First-principles data

Crystal	Symmetry	System	expt.	Theory	Remark	Result
PtSe2 (platinum diselenide)	-	Sb_Se center in a sheet, 7.14% Sb substitution	-	PBEsol	-	density of states within about 0.4 eV of the Fermi level 0.257 states/eV per atom
NaSn2	C2/m, no. 12	Pb_Sn center (site 2 of 5), sublattice concentration 1/16	-	r2SCAN	doubtful	density of states within about 0.4 eV of the Fermi level 0.135 states/eV per atom
beta′-AgCd	-	V_Cd[0] center, 32 atoms/cell	-	WC	-	density of states within about 0.4 eV of the Fermi level 0.289 states/eV per atom
TaNb3AsP3	Cm	O substituting for P (site 3 of 3), 1 in 9	-	PBE	-	density of states within about 0.4 eV of the Fermi level 0.267 states/eV per atom
WZrS3Se	P3m1, no. 156	V_W[0] center, 24 atoms/cell	-	GFN1-xTB (tight binding)	doubtful: it relaxed to a cell whose proportions differ from the given one's by over 8%	density of states within about 0.4 eV of the Fermi level 0.621 states/eV per atom
Ti2SnCN2	P3m1, no. 156	Sn_Ti[0] center (next to 6 N), 24 atoms/cell	-	PBE	-	density of states within about 0.4 eV of the Fermi level 0.290 states/eV per atom
Co	Fm-3m	-	Young's modulus 199.7 GPa (β (fcc), 298 K), C11 225 GPa (298 K), C12 160 GPa (298 K); Co (P63/mmc): shear modulus 80 GPa (298 K)	PBE	-	density of states within about 0.4 eV of the Fermi level 1.108 states/eV per atom; spin polarisation near the Fermi level -70.21 %; shear modulus (Hill average) 110.1 GPa; Young's modulus (Hill average) 287.6 GPa; elastic constant C11 325.0 GPa; elastic constant C12 209.5 GPa
Ti2SiGe	Pmmm, no. 47	H_i[0] center, 32 atoms/cell	-	r2SCAN	-	density of states within about 0.4 eV of the Fermi level 0.549 states/eV per atom
HfSnS2Se2	-	Cl_S center in a sheet, 8.33% Cl substitution	-	LDA	-	density of states within about 0.4 eV of the Fermi level 0.104 states/eV per atom
Zr2CN	P4/mmm, no. 123	-	-	TPSS	-	density of states within about 0.4 eV of the Fermi level 0.259 states/eV per atom
B2 AlRh	Pm-3m, no. 221	Pt_Rh center, 12.5% Pt substitution	-	PBE	doubtful	density of states within about 0.4 eV of the Fermi level 0.381 states/eV per atom
Ni2B (dinickel boride)	I4/mcm, no. 140	N_B center, sublattice concentration 1/8	-	PBEsol	-	density of states within about 0.4 eV of the Fermi level 0.667 states/eV per atom
Ge2InSbTe5	P3m1, no. 156	O_i[0] center, 36 atoms/cell	-	rVV10	-	density of states within about 0.4 eV of the Fermi level 0.347 states/eV per atom
HfWTi2O8	Pmm2, no. 25	vanadium-for-titanium substitution (site 1 of 2), sublattice concentration 1/4	-	r2SCAN	-	density of states within about 0.4 eV of the Fermi level 0.202 states/eV per atom; spin polarisation near the Fermi level 63.66 %; net spin moment of the cell 4.946 μB; largest spin moment on one atom 1.233 μB
TaRe	Cmmm, no. 65	Sc_Ta center, sublattice concentration 1/16	-	r2SCAN	-	density of states within about 0.4 eV of the Fermi level 0.459 states/eV per atom
HfCoNiSi2	I-4m2, no. 119	-	-	PBE	-	density of states within about 0.4 eV of the Fermi level 0.662 states/eV per atom
Sn2Si4C3Ge3	Cm	-	-	r2SCAN+D3(BJ)	-	density of states within about 0.4 eV of the Fermi level 0.137 states/eV per atom
θ-Al2Cu	I4/mcm, no. 140	Al_Cu[0] center, 24 atoms/cell	-	MS2	-	density of states within about 0.4 eV of the Fermi level 0.302 states/eV per atom
LaZn3Si2	P6/mmm	neutral La vacancy, 36-atom cell	-	PBE	-	density of states within about 0.4 eV of the Fermi level 0.374 states/eV per atom
TaNbAl6	C2/m, no. 12	Nb_Al[0] center (next to 8 Al, 1 Nb and 3 Ta), 24 atoms/cell	-	PBE	-	density of states within about 0.4 eV of the Fermi level 0.328 states/eV per atom
Ti4AlSi3	I4/mmm, no. 139	Ta_Ti center, 25% Ta substitution	-	PW91	-	density of states within about 0.4 eV of the Fermi level 0.569 states/eV per atom
SnGeSi	P3m1	Tl substituting for Sn (next to 4 Ge), 1 in 8	-	r2SCAN	-	density of states within about 0.4 eV of the Fermi level 0.124 states/eV per atom
A15 Nb3Pb	-	-	-	SCAN	-	density of states within about 0.4 eV of the Fermi level 1.062 states/eV per atom
Cr3Si (trichromium silicide)	Pm-3n, no. 223	-	-	PBEsol	-	density of states within about 0.4 eV of the Fermi level 0.678 states/eV per atom